Computed values

compound, space group, system, functional, remark, result, experimental value
Cd2HgS3, "I-4m2, tetragonal", under biaxial strain of -1% in the (001) plane, PET-OMat-S+D3(BJ) (machine-learned potential), -, atomic volume 25.3 Å^3/atom, -
Al2LaNbO7, "Cmcm, orthorhombic", -, MACE-MPA-0 (machine-learned potential), -, enthalpy of formation -3.03 eV atom⁻¹, -
alpha-lanthanum metaborate, -, "+2.4% biaxial strain in (001), no Poisson relaxation", GGA-PBEsol, -, mean nearest-neighbor separation 1.495 angstrom; min. O–1NN distance 1.346 angstrom; d_max from O to its first coordination shell 1.494 angstrom, -
C3SiTaTi, "Imm2, orthorhombic", -, GGA-PBE, -, length of lattice vector a 3.264 angstrom; cell parameter along the b axis 3.271 angstrom; unit-cell parameter c 14.26 angstrom; D_calc 6.393 g/cm³; mean nearest-neighbor separation 1.987 angstrom, -
3C-silicon carbide, "F-43m, cubic", under biaxial strain of +3% in the (001) plane, GGA-PBEsol, -, atomic volume 10.7 Å^3/atom, unstrained SiC (F-43m): volume = 10.35 Å³/atom (diffraction)
GeNbO8SiTi, "I-4m2, tetragonal", -, r²SCAN, -, theoretical electronic band gap 0.00 eV, -
iron orthoniobate, "I-4m2, tetragonal", -, vdW-DF-C09, not the ground state, largest local spin magnetic moment μ_spin 3.785 μ_B, -
Cr3F10Na, "Fdd2, orthorhombic", -, PBE+U, -, enthalpy of formation -3.05 eV atom⁻¹, -